Pt4CuAl10 [I4/mmm], -1.2% uniaxial strain along [110] by SevenNet-l3i5 (machine-learned potential) → cell volume per atom 17.2 Å³/atom
SnGeCO [P3m1] by MACE-MPA-0 (machine-learned potential) → cell volume per atom 16.8 Å³/atom
Li3SbTe4 [I-42m] by PET-OMAD-S (machine-learned potential) → cell volume per atom 31.2 Å³/atom
GaAl3P2As2 [Pmm2] by PBEsol → cell volume per atom 21.7 Å³/atom
Re2AgIn [P4/mmm] by r2SCAN → cell volume per atom 16.6 Å³/atom
TaNb3N4 [R-3m], at 1.5 GPa by PBEsol → cell volume per atom 10.5 Å³/atom
InGaAl2Sb4 [Pmm2] by PBE → cell volume per atom 31.9 Å³/atom
HfTiGe2 [Cmmm] by PET-OMAD-S (machine-learned potential) → cell volume per atom 17.0 Å³/atom
Rb4AsF [R-3m] by PBE+D3(BJ) → cell volume per atom 34.9 Å³/atom
Al5Sb4As [I-4] by r2SCAN → cell volume per atom 28.0 Å³/atom
zincblende zinc telluride by PBE+D3(BJ) → cell volume per atom 28.2 Å³/atom [experiment: volume = 28.22 Å³/atom (diffraction)]
Cd2MgSe3 [P3m1] by PET-OMAD-S (machine-learned potential) → cell volume per atom 27.5 Å³/atom